Computed values

With r2SCAN + spin-orbit coupling, we obtain for Sr2ZnHfS5 (Cmc21) a undoped Seebeck coefficient (a, 600 K) of -826 μV/K and a undoped Seebeck coefficient (b, 600 K) of 840 μV/K. Calculations on V2ZnSrO7 (P21/c) with r²SCAN yield an electron polaron mass of 14 m_e. With r²SCAN, we obtain for Fe3Cd2O8 (C2) a Curie Weiss temperature of -380 K. With r2SCAN+rVV10, we obtain for OsY4Br4 (C2/c) a field gradient Vzz (Os) of 17.6 ×10²¹ V/m², a field gradient's asymmetry (Os) of 0.01, a quadrupole coupling size (Os) of 366 MHz and a highest NQR line (Os) of 183 MHz. With r2SCAN with HSE06 band edges, we obtain for Cr on Li's site in Rb2Li14Pb3O14 (Immm) (site 8l at 0 0.35 0.27) (remark: further charges may be stable) a transition level above valence band (0/-2) of 3.23 eV and a transition level below conduction band (0/-2) of 0.19 eV. Calculations on SnPt6Hf (P4/mmm) with r²SCAN yield a field gradient Vzz (Hf) of -0.50 ×10²¹ V/m², a quadrupole coupling size (Hf) of 40.9 MHz and a highest NQR line (Hf) of 8.76 MHz. With r2SCAN+U+rVV10, we obtain for CoHgKCl5 (C2/c) a quadrupole coupling size (Hg) of 208 MHz and a highest NQR line (Hg) of 105 MHz. With r2SCAN with HSE06 band edges, we obtain for Hf on Y's site in YF3 (P-3c1) (in the growth that favours it most) (remark: further charges may be stable) a formation energy with Fermi level in mid gap of -1.01 eV. With r2SCAN shifted to the HSE06 gap, we obtain for V5Se2S6 (C2/m) a refractive index at 589 nm (at 8° from c) of 3.09, a refractive index at 589 nm (nearly perpendicular to the bc plane) of 3.39 and a refractive index at 589 nm (along b) of 3.75. With r²SCAN, we obtain for La6SiN4 (Cmcm) a net moment of 0.00 μB per atom. Calculations on an O(As) center in chalcopyrite zinc germanium arsenide with HSE yield a transition level above valence band (+1/0) of 0.08 eV, a transition level below conduction band (+1/0) of 0.96 eV, a transition level above valence band (0/-1) of 0.48 eV and a transition level below conduction band (0/-1) of 0.56 eV. With r²SCAN, we obtain for Pt4Ni4Fe (I4/mmm) a field gradient Vzz (Pt) of -2.62 ×10²¹ V/m² and a field gradient's asymmetry (Pt) of 0.46. With r²SCAN, we obtain for AcRhSbO6 (P-31c) a field gradient Vzz (Rh) of -19.4 ×10²¹ V/m², a field gradient's asymmetry (Rh) of 0.17, a field gradient Vzz (Ac) of -26.9 ×10²¹ V/m², a field gradient's asymmetry (Ac) of 0.43, a field gradient Vzz (Sb) of 7.60 ×10²¹ V/m² and a field gradient's asymmetry (Sb) of 0.16. With r²SCAN, we obtain for Fe2SrSi2 (I4/mmm) (remark: With all its spins parallel, the crystal lies 32 meV per spin above this order in r2SCAN, which is far less than in the model. So its spins don't follow the model, and none of these values can be relied on) a Curie Weiss temperature of -1130 K. With G0W0@PBE, we obtain for LiZnN (lithium zinc nitride) (F-43m) (at the r²SCAN equilibrium geometry) a calculated least direct gap of 1.91 eV. As measured, it has a band gap of 1.91 eV (at an unstated temperature). With HSE, we obtain for FeCoY2O6 (C2/m) a calculated least direct gap of 3.46 eV. With r²SCAN, we obtain for Cr2CAs (R-3m) a Curie Weiss temperature of 539 K. With r²SCAN, we obtain for PtCo2Sc4 (R-3m) a field gradient Vzz (Pt) of -3.44 ×10²¹ V/m² and a field gradient's asymmetry (Pt) of 0.60. Calculations on Li on Cd's site in Mg2CdO3 (P-3m1) (in the growth that favours it most) with r2SCAN with HSE06 band edges yield a formation energy with Fermi level in mid gap of 0.15 eV. With r²SCAN, we obtain for GeSiON2 (P21) a rms displacement along one axis at 298 K (Ge) of 0.057 Å, a rms displacement along one axis at 298 K (Si) of 0.057 Å, a rms displacement along one axis at 298 K (O) of 0.087 Å and a rms displacement along one axis at 298 K (N) of 0.070 Å. With r²SCAN, we obtain for Al2FeSi2 (C2/m) a nearest neighbours (Fe–Si) of 2.25 Å and a nearest neighbours (Fe–Al) of 2.41 Å. With r2SCAN with HSE06 band edges, we obtain for an Er(Hf) center in orthorhombic-I hafnia (Pbca) (at the defect's most favorable μ limit) a formation energy with Fermi level in mid gap of -0.33 eV. Calculations on Os2LuSi2 (I4/mmm) with r²SCAN yield a quadrupole coupling size (Os) of 374 MHz and a highest NQR line (Os) of 187 MHz. Calculations on Sn2PtCa2 (C2/m) with r²SCAN yield a field gradient Vzz (Pt) of 17.5 ×10²¹ V/m² and a field gradient's asymmetry (Pt) of 0.23.